Compound  Space group  Case  experiment  Theory  Remark  Result
PtV2Se6  C2/m, No. 12  FM ordering  -  OFR2  -  theoretical bandgap energy 0.00 eV
Ni2AuZn  P4/mmm, No. 123  -  -  HSE06 hybrid DFT  doubtful: the cell isn't fully relaxed  theoretical bandgap energy 0.00 eV
Sc3RuIr2Al3  P-62m, No. 189  under uniaxial strain of -2.4% in the [0001] direction  -  r2SCAN meta-GGA  -  cell parameter a 7.384 angstrom; c lattice constant 3.155 angstrom; density ρ 7.819 g/cc; mean nearest-neighbour distance 2.664 angstrom; shortest center-to-vertex distance in the Sc coordination polyhedron 2.773 angstrom; longest center-to-vertex distance in the Sc coordination polyhedron 3.155 angstrom
PdHBr6  C2/m  -  -  r2SCAN+D3(BJ)  -  density ρ 4.687 g/cc; mean nearest-neighbour distance 2.178 angstrom; cell parameter a 6.511 angstrom; lattice parameter b 11.45 angstrom; c lattice constant 6.318 angstrom; interaxial angle β in the conventional cell 118.0 °
HfO2  Pa-3  on the lattice of PtO2  -  PBEsol+U  doubtful  harmonic average of the effective mass of holes over crystal directions 0.941 m₀
TiNiPt2AlGa  Pmm2  Pmm2 order with 100% unlike pairs  -  GGA-PBEsol  -  E_form -0.69 eV atom⁻¹
D022 vanadium trialuminide  I4/mmm, No. 139  (110) biaxial strain, ε = +1%  -  WC  -  volume 14.8 Å3/atom
B2 nickel monoaluminide  -  -  C44 = 116.8 GPa (single crystal), Poisson's ratio = 0.313 (polycrystal, 295 K)  r2SCAN meta-GGA  -  single-crystal elastic constant C44 135.1 GPa; ν (Hill average) 0.302; longitudinal sound speed in the polycrystalline material 6.988 km s⁻¹; S-wave velocity of the polycrystalline material 3.722 km s⁻¹; Θ_D (elastic) 544.9 K
NbPd2  Immm, No. 71  12 GPa  -  r2SCAN meta-GGA  -  volume 14.8 Å3/atom
CSe2  P42/mnm  at 1 GPa  -  mTASK  doubtful  conduction-band effective mass 1.38 m₀
Ag2Sn3  P63/mmc, No. 194  -  -  GAM  -  electronic density of states near the Fermi level (within about 0.2 eV) 0.446 states/eV per atom
BaNiCu2  R3m, No. 160  (0001) biaxial strain, ε = -2%  -  HSE06 hybrid DFT  -  theoretical bandgap energy 0.00 eV